With r²SCAN, we obtain for ScLiS2 (space group P3m1, No. 156) a D_calc of 2.465 g/cc, a mean nearest-neighbour distance of 2.446 Å, a cell parameter a of 3.735 Å, a c-axis lattice parameter of 6.470 Å and an average distance from the Li site to its 4 nearest neighbors of 2.447 Å.

Calculations on Nb2TaRu3 (space group P4/mmm, No. 123) with PBEsol yield a D_calc of 11.95 g/cc, a mean nearest-neighbour distance of 2.698 Å, a cell parameter a of 3.029 Å, a c-axis lattice parameter of 10.15 Å and an average distance from the Nb site to its 8 nearest neighbors of 2.762 Å.

With PBEsol, we obtain for HfNbC2 (space group P4/nmm, No. 129) (superlattice, 2/2 stacking) a D_calc of 10.58 g/cc, a mean nearest-neighbour distance of 2.232 Å, a cell parameter a of 3.204 Å, a c-axis lattice parameter of 9.032 Å, an average bond length from Hf to its 6 closest atoms of 2.274 Å and an average bond length from Nb to its 6 closest atoms of 2.252 Å.

Calculations on L12 AuPd3 (space group Pm-3m, No. 221) with PBEsol yield a D_calc of 14.18 g/cc, a mean nearest-neighbour distance of 2.775 Å, a cell parameter a of 3.925 Å and an average distance from the Pd site to its 12 nearest neighbors of 2.775 Å.

With PBEsol, we obtain for CsCl-type ScRu ((001) biaxial strain, ε = +1%) a D_calc of 7.545 g/cc, a mean nearest-neighbour distance of 2.754 Å, a shortest Sc–neighbor distance in the first coordination shell of 2.754 Å, a maximum first-shell Sc–neighbour separation r_max of 2.754 Å and an εzz (z normal to the (001) plane) of -0.799 %. Experiment gives unstrained ScRu (B2, Pm-3m) a density of 7.4 g/cm³.

Calculations on zinc-blende ZnTe ((001) biaxial strain, ε = -1.5%) with PBEsol yield a D_calc of 5.822 g/cc, a mean nearest-neighbour distance of 2.615 Å, a shortest Te–neighbor distance in the first coordination shell of 2.615 Å, a maximum first-shell Te–neighbour separation r_max of 2.615 Å and an εzz (z normal to the (001) plane) of 1.738 %. In experiments on unstrained ZnTe (F-43m), the density is 5.7 g/cm³ (300 K).

With PBEsol, we obtain for Ag2Cd (space group R-3m) a D_calc of 10.30 g/cc, a mean nearest-neighbour distance of 2.886 Å, a cell parameter a of 2.933 Å, a c-axis lattice parameter of 21.29 Å and an average distance from the Cd site to its 12 nearest neighbors of 2.933 Å.

Calculations on CaPt5 (space group P6/mmm, No. 191) with PBEsol yield a D_calc of 15.76 g/cc, a mean nearest-neighbour distance of 2.730 Å, a cell parameter a of 5.311 Å, a c-axis lattice parameter of 4.380 Å and an average Pt-site bond length (first coordination sphere) of 2.667 Å. When it is measured, a = 5.322, c = 4.368 Å (Cu5Ca type).

Calculations on Li3Al2 (space group R-3m, No. 166) with PBEsol yield a D_calc of 1.564 g/cc, a mean nearest-neighbour distance of 2.715 Å, a cell parameter a of 4.427 Å, a c-axis lattice parameter of 14.03 Å and an average distance from the Al site to its 14 nearest neighbors of 2.917 Å. As measured, it has a = 4.482, c = 14.18 Å (powder X-ray diffraction).

With PBEsol, we obtain for MgIn2GeN4 (space group I-4) a D_calc of 5.885 g/cc, a mean nearest-neighbour distance of 1.974 Å, a cell parameter a of 4.756 Å, a c-axis lattice parameter of 9.547 Å and an average distance from the In site to its 4 nearest neighbors of 2.159 Å.

Calculations on ZrTiC2 (space group P4/nmm) (2 + 2 superlattice) with PBEsol yield a D_calc of 5.930 g/cc, a mean nearest-neighbour distance of 2.160 Å, a cell parameter a of 3.194 Å, a c-axis lattice parameter of 8.954 Å, an average bond length from Zr to its 6 closest atoms of 2.281 Å and an average bond length from Ti to its 6 closest atoms of 2.223 Å.

Calculations on TaMoN2 (space group P6_3/mmc, No. 194) with r²SCAN yield a D_calc of 12.17 g/cc, a mean nearest-neighbour distance of 2.193 Å, a cell parameter a of 2.895 Å, a c-axis lattice parameter of 11.46 Å and an average distance from the Ta site to its 6 nearest neighbors of 2.185 Å.

Calculations on Ta4As3P (space group C2, No. 5) with PBEsol yield a D_calc of 12.20 g/cc, a mean nearest-neighbour distance of 2.560 Å, a cell parameter a of 4.814 Å, a b-axis lattice constant of 11.51 Å, a c-axis lattice parameter of 4.814 Å and a ∠(a, c) of the conventional cell of 90.21 deg.

With PBEsol, we obtain for B2 NiGa (space group Pm-3m, No. 221) a D_calc of 8.991 g/cc, a mean nearest-neighbour distance of 2.488 Å, a cell parameter a of 2.873 Å and an average distance from the Ni site to its 8 nearest neighbors of 2.488 Å. As measured, it has a = 2.87 Å (B2).

Calculations on TaW2 (space group I4/mmm) with PBEsol yield a D_calc of 18.71 g/cc, a mean nearest-neighbour distance of 2.743 Å, a cell parameter a of 3.184 Å, a c-axis lattice parameter of 9.604 Å and an average distance from the Ta site to its 8 nearest neighbors of 2.782 Å.

With PBEsol, we obtain for B1 lanthanum monosulfide ((001) biaxial strain, ε = +3%) a D_calc of 5.504 g/cc, a mean nearest-neighbour distance of 2.885 Å, a shortest S–neighbor distance in the first coordination shell of 2.885 Å, a maximum first-shell S–neighbour separation r_max of 2.990 Å and an εzz (z normal to the (001) plane) of -0.627 %. As measured, unstrained LaS (Fm-3m) has a density of 5.61 g/cm³ (x-ray).

With PBEsol, we obtain for MgZn2Se2Te (space group P3m1, No. 156) a D_calc of 4.767 g/cc, a mean nearest-neighbour distance of 2.488 Å, a cell parameter a of 4.163 Å, a c-axis lattice parameter of 10.23 Å and an average distance from the Mg site to its 4 nearest neighbors of 2.612 Å.

Calculations on HfZr3Ni4Sn4 (space group P-43m) with PBEsol yield a D_calc of 8.664 g/cc, a mean nearest-neighbour distance of 2.621 Å, a cell parameter a of 6.061 Å, an average bond length from Hf to its 4 closest atoms of 2.614 Å and an average bond length from Zr to its 4 closest atoms of 2.628 Å.

With PBEsol, we obtain for Mo2RhAl5 (space group P4/mmm) a D_calc of 6.059 g/cc, a mean nearest-neighbour distance of 2.691 Å, a cell parameter a of 3.805 Å, a c-axis lattice parameter of 8.132 Å and an average distance from the Mo site to its 12 nearest neighbors of 2.754 Å.

With PBEsol, we obtain for InAlN2 (space group R3m) a D_calc of 5.484 g/cc, a mean nearest-neighbour distance of 1.951 Å, a cell parameter a of 3.298 Å, a c-axis lattice parameter of 16.37 Å and an average distance from the In site to its 4 nearest neighbors of 2.113 Å.

Calculations on PdAg2Sn (space group Fm-3m, No. 225) with PBEsol yield a D_calc of 10.57 g/cc, a mean nearest-neighbour distance of 2.823 Å, a cell parameter a of 6.519 Å and an average distance from the Pd site to its 8 nearest neighbors of 2.823 Å.

With PBEsol, we obtain for HfTi3B8 (space group P6/mmm) a D_calc of 6.454 g/cc, a mean nearest-neighbour distance of 1.955 Å, a cell parameter a of 6.096 Å, a c-axis lattice parameter of 3.267 Å, an average bond length from Ti to its 12 closest atoms of 2.394 Å and an average bond length from Hf to its 12 closest atoms of 2.421 Å.

With PBEsol, we obtain for InAlSb2 (space group P3m1, No. 156) a D_calc of 5.023 g/cc, a mean nearest-neighbour distance of 2.710 Å, a cell parameter a of 4.470 Å, a c-axis lattice parameter of 7.361 Å and an average distance from the Sb site to its 4 nearest neighbors of 2.746 Å.

With r²SCAN, we obtain for fluorite cadmium fluoride ((001) biaxial strain, ε = +1.6%) a D_calc of 6.210 g/cc, a mean nearest-neighbour distance of 2.355 Å, a shortest F–neighbor distance in the first coordination shell of 2.355 Å, a maximum first-shell F–neighbour separation r_max of 2.355 Å and an εzz (z normal to the (001) plane) of -1.225 %. Measurements on unstrained CdF2 (Fm-3m) find a density of 6.382 g/cm³ (293 K, given as specific gravity).

With PBEsol, we obtain for α-lithium gallate a D_calc of 5.109 g/cc, a mean nearest-neighbour distance of 2.036 Å, a cell parameter a of 2.914 Å, a c-axis lattice parameter of 14.41 Å and an average distance from the Ga site to its 6 nearest neighbors of 2.003 Å. Measurements on LiGaO2 (R-3m) find a = 2.911, c = 14.47 Å (α, trigonal). Measurements on LiGaO2 (orthorhombic, Pna21) find a density of 4.175 g/cm³.

Calculations on yellow thallium iodide with r²SCAN yield a D_calc of 6.849 g/cc, a mean nearest-neighbour distance of 3.345 Å, a cell parameter a of 4.668 Å, a b-axis lattice constant of 13.10 Å, a c-axis lattice parameter of 5.256 Å and an average distance from the Tl site to its 7 nearest neighbors of 3.604 Å. Experiment gives it a density of 7.07 g/cm³ (α, rhombic, 293 K) and a = 4.582, b = 12.92, c = 5.251 Å (diffraction, on the paper's own axes).

With PBEsol, we obtain for MgCdSe2 (space group P3m1, No. 156) a D_calc of 4.497 g/cc, a mean nearest-neighbour distance of 2.592 Å, a cell parameter a of 4.265 Å, a c-axis lattice parameter of 6.905 Å and an average distance from the Se site to its 4 nearest neighbors of 2.605 Å.

Calculations on cubic Laves phase LuAl2 (space group Fd-3m, No. 227) with PBEsol yield a D_calc of 6.733 g/cc, a mean nearest-neighbour distance of 2.869 Å, a cell parameter a of 7.673 Å and an average distance from the Al site to its 6 nearest neighbors of 2.713 Å. In experiments on it, the density is 6.552 g/cm³ (X-ray density) and a = 7.742 Å (powder XRD).

Calculations on NbV2B6 (space group R-3m) with PBEsol yield a D_calc of 5.828 g/cc, a mean nearest-neighbour distance of 1.933 Å, a cell parameter a of 5.240 Å, a c-axis lattice parameter of 9.333 Å, an average bond length from Nb to its 12 closest atoms of 2.345 Å and an average bond length from V to its 12 closest atoms of 2.336 Å.

With PBEsol, we obtain for zinc-blende aluminum phosphide (space group F-43m, No. 216) ((001) biaxial strain, ε = +1%) a D_calc of 2.322 g/cc, a mean nearest-neighbour distance of 2.379 Å, a shortest P–neighbor distance in the first coordination shell of 2.379 Å, a maximum first-shell P–neighbour separation r_max of 2.379 Å and an εzz (z normal to the (001) plane) of -1.052 %. Experiment gives unstrained AlP (cubic, F-43m) a density of 2.4 g/cm³ (300 K).

With PBEsol, we obtain for TaTi3C4 (space group Pm-3m) a D_calc of 7.577 g/cc, a mean nearest-neighbour distance of 2.169 Å, a cell parameter a of 4.338 Å, an average bond length from Ta to its 6 closest atoms of 2.169 Å and an average bond length from Ti to its 6 closest atoms of 2.169 Å.

With PBEsol, we obtain for Be2C (beryllium carbide) (space group Fm-3m, No. 225) ((001) biaxial strain, ε = -1.5%) a D_calc of 2.555 g/cc, a mean nearest-neighbour distance of 1.851 Å, a shortest Be–neighbor distance in the first coordination shell of 1.851 Å, a maximum first-shell Be–neighbour separation r_max of 1.851 Å and an εzz (z normal to the (001) plane) of 0.109 %. In experiments on unstrained Be2C (CaF2 type, Fm-3m), the density is 2.437 g/cm³ (X-ray).